crystal, symmetry, method, static relative permittivity, lab value
BaGaF5, P212121, r2SCAN meta-GGA, 9.0, -
CrMoO₄, I4₁md, r²SCAN+U and HSE06, 21.1, -
SrFe2O4, P21/c, r²SCAN+U and HSE06, 12.3, -
Ba2ScGaO5, Imma, r2SCAN meta-GGA, 19.0, -
Mg₄GeSi, P4/mmm, r2SCAN meta-GGA, 19.7, -
IrF₃, R3̄c, r2SCAN meta-GGA, 5.8, -
YAsO3, R3m, r2SCAN meta-GGA, 7.0, -
ZnScInS₄, Imma, r2SCAN meta-GGA, 14.4, -
IrP₂, P2₁/c, r2SCAN meta-GGA, 20.3, -
cubic YOF, F4̄3m, r2SCAN meta-GGA, 13.4, -
Zr₃GeO₈, I4̄2m, r2SCAN meta-GGA, 23.1, -
Ba2Cu2ThS5, C2/m, r2SCAN meta-GGA, 13.9, -
BaAg₂SnSe₂S₂, C2, r²SCAN and r²SCAN+rVV10, 12.2, -
Zn₄V₂O₉, P2₁, r2SCAN meta-GGA, 12.8, -
Li₂O, Fm3̄m, r2SCAN meta-GGA, 7.0, "static permittivity 8.06 (by infrared reflectivity, on a single crystal)"
CuPt-ordered GaAlAs₂, -, r2SCAN meta-GGA, 11.8, -
Y₆Al₂SiS₁₄, P3, r2SCAN meta-GGA, 16.0, -
SrWON₂, Pca2₁, r2SCAN meta-GGA, 38.2, -
Ag₃F₄, I4̄2d, r²SCAN and HSE06, 13.0, -
Mg₂ZrO₄, C2/m, r2SCAN meta-GGA, 14.4, -
γ-PbGe₄O₉, -, r2SCAN meta-GGA, 14.1, -
BeCN₂, Cm, r²SCAN and r²SCAN+rVV10, 6.3, -
BiNiTaO₆, P4₂nm, r²SCAN+U and HSE06, 22.2, -
MnInO₃, P6₃cm, r²SCAN+U and HSE06, 16.0, -
Na₂Cu₂TeO₆, C2/m, r²SCAN and HSE06, 8.5, -
CsLaZnTe₃, Cmcm, r²SCAN and r²SCAN+rVV10, 11.1, -
MnGa2Se4, I-4, r²SCAN and PBEsol+U, 10.0, -
Sr₆SbP₃, P2₁/m, r²SCAN and r²SCAN+rVV10, 13.2, -
triclinic bikitaite (LiAlSi₂O₆·H₂O), -, r2SCAN meta-GGA, 4.8, -
ScAlN2, Pmc21, r2SCAN meta-GGA, 11.9, -
La₄FeGa₃O₁₂, P1̄, r²SCAN+U and HSE06, 29.2, -
ZnMoN₂, P6₃/mmc, r2SCAN meta-GGA, 30.2, -